Calculated properties

Ca2NdPbN (P4/mmm, #123) by DFT (PBE) -> formation enthalpy -0.89 eV per atom
double perovskite Cs2AgGaBr6 by HSEsol -> formation enthalpy -1.26 eV per atom
orthorhombic MnP (Pnma) by DFT (PBE) -> formation enthalpy -0.62 eV per atom [observed: formation enthalpy -96.3 kJ/mol (powder)]
KZrAsS (R3m, #160) by HSE06 hybrid DFT -> formation enthalpy -1.30 eV per atom
Pt2ZnP (P21, #4), nonmagnetic calculation by r2SCAN meta-GGA -> formation enthalpy -0.48 eV per atom
cubic double perovskite Sr2CrRuO6 by r2SCAN meta-GGA -> formation enthalpy -2.42 eV per atom
Al3RhO6 (C2) by r2SCAN+rVV10 -> formation enthalpy -2.72 eV per atom
lacunar spinel GaMo4S8 (F-43m, #216) by r2SCAN meta-GGA -> formation enthalpy -0.93 eV per atom